Calculated properties

ordered Si₀.₁₂₅Ge₀.₈₇₅ in Cm by PBE -> average volume per atom 23.4 Å³ per atom
Ga3AlAs4 in Cm, -4.5% biaxial strain in the (010) plane, other dimensions held by LDA (remark: doubtful) -> strain energy per atom 57.58 meV per atom
In4Se3S in R3m, at 4 GPa by LDA -> m_h* (harmonic average over directions) 0.158 m₀
rutile MgF2 in P42/mnm, +2% biaxial strain in the (001) plane by HSE06@PBE -> calculated E_g (direct) 8.975 eV; vs experiment: unstrained MgF2 (P42/mnm): band gap 12.4 eV (reflectance)
InB₃N₂P₂ in P6̄m2 by rVV10 -> D(E) averaged from about 0.2 eV below to about 0.2 eV above E_F 0.071 states/eV per atom
D019 Ti3Sn in P63/mmc by PBEsol -> average volume per atom 17.4 Å³ per atom
CuZr2 in C2/m by PBEsol -> a-axis length 10.47 angstrom, b-axis length 3.205 angstrom, c lattice constant 8.092 angstrom, crystallographic density D_x 7.243 g/cm³, ⟨d_NN⟩ 2.637 angstrom, β (conventional cell) 123.8 degrees
ordered Hf₀.₅Ti₀.₅O₂ in P2₁, (001)-plane biaxial strain: -0.75% by PBEsol -> average volume per atom 10.3 Å³ per atom
Na₄CaCS in P6̄m2 by SevenNet-l3i5 (machine-learned potential) -> elastic stiffness constant C44 7.21 GPa, Hill-averaged Poisson ratio 0.416
Ta3C2 in P63/mmc by PBE -> crystallographic density D_x 14.04 g/cm³, ⟨d_NN⟩ 2.177 angstrom, a-axis length 3.153 angstrom, c lattice constant 15.57 angstrom, Ta-site bond distance averaged over the first neighbor shell 2.206 angstrom
zinc-blende CdO by PBEsol -> average volume per atom 16.3 Å³ per atom; vs experiment: CdO (Fm-3m): volume 12.94 Å³/atom (diffraction)
HfSiO₄ in Ima2, +0.5% strain applied along the [100] axis by PBE -> a-axis length 5.616 angstrom, b-axis length 10.05 angstrom, c lattice constant 10.85 angstrom, crystallographic density D_x 2.936 g/cm³, ⟨d_NN⟩ 1.730 angstrom, shortest Hf nearest-neighbour distance 1.918 angstrom; vs experiment: unstrained HfSiO4 (hafnon, I41/amd): density 6.97 g/cm³ (calculated from X-ray cell, synthetic)
ZrN in P63/mmc by LDA -> average volume per atom 11.5 Å³ per atom; vs experiment: ZrN (Fm-3m): volume 11.99 Å³/atom (diffraction)
LaLuTaNbO₈ in P2 by r2SCAN -> m_h* (harmonic average over directions) 1.996 m₀
HfZr₂GeO₈ in P4̄m2, under an applied pressure of 16 GPa by HSE06@PBE -> calculated E_g (direct) 2.812 eV
ordered Mg₀.₅Zn₀.₅O in R3̄m, under uniaxial strain of -3% in the [0001] direction, other dimensions fixed by PBEsol -> lowest Γ-point phonon frequency excluding acoustic modes (imaginary reported as negative) 185.8 1/cm, one-third of the trace of the high-frequency dielectric tensor 3.971
ordered ZnSe₀.₅Te₀.₅ in P3m1 by PBE -> lowest Γ-point phonon frequency excluding acoustic modes (imaginary reported as negative) 44.36 1/cm
LaYAlGaO₆ in R3, (0001) in-plane biaxial strain of +3%, no out-of-plane cell relaxation by PBE -> ⟨d_NN⟩ 2.054 angstrom, shortest La nearest-neighbour distance 2.419 angstrom, maximum first-shell bond length around lanthanum 2.419 angstrom
HfTi₃AlN₃ in P3̄m1, under uniaxial strain of +1% in the [0001] direction, other dimensions fixed by CHGNet 0.3.0 (machine-learned potential) -> strain energy per atom 0.757 meV per atom, σ (uniaxial, tension positive) 2.076 GPa
Sr₃SnTi₂O₉ in P3̄m1 by MACE-MPA-0 (machine-learned potential) -> average volume per atom 12.7 Å³ per atom
Cu in Fm3̄m by r2SCAN -> D(E) averaged from about 0.2 eV below to about 0.2 eV above E_F 0.284 states/eV per atom, ⟨v_F⟩ 11.49 10⁵ m/s, arithmetic mean of the Voigt and Reuss shear moduli 56.63 GPa, E_VRH 152.2 GPa, elastic stiffness constant C11 200.2 GPa, elastic stiffness constant C12 144.0 GPa; vs experiment: shear modulus 46.4 GPa (annealed), Young's modulus 117 GPa (bulk material), C11 168 GPa (single crystal, 300 K), C12 121 GPa (fcc, single crystal, 298 K)
TiTaO₄ in Cmmm by PBE -> crystallographic density D_x 7.088 g/cm³, ⟨d_NN⟩ 2.016 angstrom, a-axis length 6.672 angstrom, b-axis length 6.810 angstrom, c lattice constant 3.019 angstrom, average nearest-neighbor distance at the 6-coordinate Ta site 2.023 angstrom
ordered Mg₀.₇₅Zn₀.₂₅O in Cmmm, +0.5% strain applied along the [100] axis by MACE-MPA-0 (machine-learned potential) -> strain energy per atom 0.183 meV per atom, σ (uniaxial, tension positive) 1.203 GPa
ZnSiO3 in C2/m by MACE-MPA-0 (machine-learned potential) -> arithmetic mean of the Voigt and Reuss shear moduli 101.4 GPa, E_VRH 251.6 GPa